Simulation summary

1. Nb<sub>5</sub>Bi (Cmmm), (1 0 0)-oriented surface, 4.6 Å film: r2SCAN meta-GGA theoretical band gap 0.00 eV
2. Sr<sub>2</sub>AgAl (P2<sub>1</sub>/m), (0 1 0)-oriented surface, 11.6 Å film: HSE12s theoretical band gap 0.00 eV
3. Sc<sub>3</sub>Mo<sub>4</sub> (I4/mmm), (1 0 0)-oriented surface, 7.9 Å film: HSE06 hybrid DFT theoretical band gap 0.00 eV
4. Ga<sub>2</sub>TeS (P6<sub>3</sub>mc), atomically thin sheet, 2 layers: HISS+SOC theoretical band gap 1.20 eV
5. Fr4HgAs2 (C2/m): B3LYP theoretical band gap 1.08 eV
6. Ag<sub>7</sub>Al (I4/mmm), (1 0 0)-oriented surface, 4.0 Å film: DFT-LDA theoretical band gap 0.00 eV
7. HfSnO4, (001) film, about 10 Å thick (on the ordered crystal's own axes), with S for the outermost O: HSE06 hybrid DFT theoretical band gap 1.92 eV
8. HfNbAg (P4/nmm), (0 0 1)-oriented surface, 9.6 Å film: HSEsol+SOC theoretical band gap 0.00 eV
9. Ca<sub>2</sub>RhIn<sub>3</sub> (P6<sub>3</sub>/mmc), (10-10)-oriented surface, 5.1 Å film: GGA-PBEsol theoretical band gap 0.00 eV
10. Y<sub>3</sub>Sc<sub>7</sub>, film, in (100) orientation,, about 8 Å thick ({110} on the underlying cubic axes), with Ti for the outermost Sc: HSE06 hybrid DFT theoretical band gap 0.00 eV
11. MnCo<sub>5</sub>Zn<sub>2</sub> (I4/mmm), (1 0 0)-oriented surface, 10.0 Å film: HSE06 hybrid DFT theoretical band gap 0.00 eV
12. MgScS<sub>2</sub> (R-3m), (11-20)-oriented surface, 10.8 Å film: HSEsol theoretical band gap 0.00 eV
13. Nb<sub>12</sub>Fe<sub>2</sub>PdRu (Fm-3): OFR2 theoretical band gap 0.00 eV
14. Hf<sub>5</sub>Ru<sub>4</sub>Co (P4/mmm), (1 0 1)-oriented surface, 9.4 Å film: HISS theoretical band gap 0.00 eV
15. Cd<sub>4</sub>HgSTe<sub>4</sub> (R3m): HISS theoretical band gap 1.03 eV
16. Sc<sub>2</sub>AsTe (P6<sub>3</sub>/mmc), (11-20)-oriented surface, 5.9 Å film: HSE06 hybrid DFT theoretical band gap 0.00 eV
17. CdHg<sub>4</sub>Se<sub>3</sub>S<sub>2</sub> (P1): HSE06 hybrid DFT theoretical band gap 0.35 eV
18. AlGaSb<sub>2</sub>O<sub>8</sub> (Cm): HSE06 hybrid DFT theoretical band gap 3.69 eV
19. FeSeS (P21/c), (010) surface, 8.3 Å film: r2SCAN meta-GGA theoretical band gap 0.22 eV
20. Ca<sub>2</sub>Mg<sub>4</sub>Zn (R-3m): HSEsol theoretical band gap 0.00 eV
21. ZnAg<sub>2</sub>SiS<sub>4</sub> (Fmm2): HSE06 hybrid DFT theoretical band gap 2.36 eV; vs expt.: ZnAg2SiS4 (monoclinic, Pc): band gap 3.28 eV (direct)
22. tetragonal PrAu2Si2 (I4/mmm), (100) facet, 8.5-Å-thick slab: GGA-PBEsol theoretical band gap 0.00 eV; vs expt.: bulk PrAu2Si2 (I4/mmm): band gap 0 eV (metallic, no gap)
23. Ge<sub>2</sub>Si<sub>10</sub>H<sub>3</sub>, atomically thin sheet: HSE06 hybrid DFT theoretical band gap 1.28 eV
24. ZrCuSi<sub>2</sub> (P4/nmm), (1 0 0)-oriented surface, 7.4 Å film: r2SCAN meta-GGA theoretical band gap 0.00 eV
25. ScZrZn2, (010) film, about 14 Å thick ({110} on the underlying cubic axes), with Lu for the outermost Sc: HSE06 hybrid DFT theoretical band gap 0.00 eV
26. RbBeF<sub>3</sub> (P2<sub>1</sub>2<sub>1</sub>2<sub>1</sub>): HSEsol theoretical band gap 8.85 eV
27. LaNi<sub>2</sub>Pt<sub>2</sub>Ga<sub>6</sub> (Amm2): HSE06 hybrid DFT theoretical band gap 0.00 eV
28. BaSrF<sub>2</sub> (R-3m): HSE06 hybrid DFT theoretical band gap 0.00 eV
29. YScTe3 (P21/m), (010) surface, 8.4 Å film: HSE06 hybrid DFT theoretical band gap 1.66 eV
30. Pt12SnPb3 (Im-3m): HSE06 hybrid DFT theoretical band gap 0.00 eV
31. In<sub>2</sub>BPAs<sub>2</sub> (Imm2): HSE06 hybrid DFT (remark: doubtful) theoretical band gap 0.31 eV
32. BaS3 (Aea2): HSE06 hybrid DFT theoretical band gap 2.19 eV; vs expt.: BaS3 (P-421m): band gap 2.51 eV (nanostructure, diffuse reflectance)